Calculated properties

formula & space group & case & method & volume [Å³/atom] & expt. \\
\hline
quaternary Heusler MnCoNiSn & F-43m & - & HSE06 & 14.1 & - \\
hexagonal close-packed Al & - & +0.8% axial strain in the [0001] direction & HSE06 & 16.5 & unstrained Al (Fm-3m): volume = 16.41 Å³/atom (diffraction) \\
BaCaZnSn & F-43m & - & optB88-vdW & 32.2 & - \\
PdZn$_5$ & P$\bar{6}$2m & - & r2SCAN+D3(BJ)-ATM & 13.8 & - \\